Computed values

With hybrid DFT (HSE06), we obtain for tetragonal LaNbO$_4$ a computed band gap of 5.89 eV. In the lab, LaNbO4 (monoclinic fergusonite, C2/c) shows a band gap of 4.35 eV (powder, UV-vis diffuse reflectance).

With M05, we obtain for GaAlB2N4 [Pm] a computed band gap of 6.42 eV.

Calculations on orthorhombic RuV$_4$W [Cmmm] with hybrid DFT (HSE06) yield a computed band gap of 0.00 eV.

With hybrid DFT (HSE06), we obtain for tetragonal O$_4$ScTa [I4$_1$/a] a computed band gap of 5.50 eV.

With hybrid DFT (HSE06), we obtain for tetragonal AlIn$_5$N$_6$ [P$\bar{4}$m2] a computed band gap of 0.96 eV.

Calculations on monoclinic BrFSn [C2/m] with hybrid DFT (HSE06) yield a computed band gap of 3.05 eV.

With HISS+SOC, we obtain for trigonal AlAs$_2$In$_3$Sb$_2$ [P3m1] (at 4 GPa) a computed band gap of 0.38 eV.

Calculations on SiC [Imm2] with hybrid DFT (HSE06) yield a computed band gap of 1.04 eV. Experiment gives SiC (phase not stated) a band gap of 3.26 eV.

Calculations on tetragonal Ga$_2$NP [P4/mmm] (-1.2% biaxial strain in the (001) plane) with hybrid DFT (HSE06) yield a computed band gap of 0.00 eV.

With DFT (r2SCAN), we obtain for rhombohedral Cl$_6$KNb [R$\bar{3}$] (at 8 GPa) a computed band gap of 2.20 eV.

Calculations on CaLu2SbN [P4/mmm] (on the lattice of CaLa2SbN) with DFT (r2SCAN) yield a computed band gap of 0.00 eV.

With r2SCANh, we obtain for Mg3ZnO4 [Pmmm] (-2.4% biaxial strain in the (001) plane) a computed band gap of 4.88 eV.

With DFT (r2SCAN), we obtain for Nb2Ru [P-3m1] a computed band gap of 0.00 eV.

Calculations on tetragonal Si$_2$Sn [I4$_1$/amd] with hybrid DFT (HSE06) yield a computed band gap of 0.63 eV.

With PBE0, we obtain for orthorhombic Cd$_4$MgS$_5$ [Imm2] a computed band gap of 3.13 eV.

With HSEsol, we obtain for tetragonal RhSc$_2$Zn [P4/mmm] a computed band gap of 0.00 eV.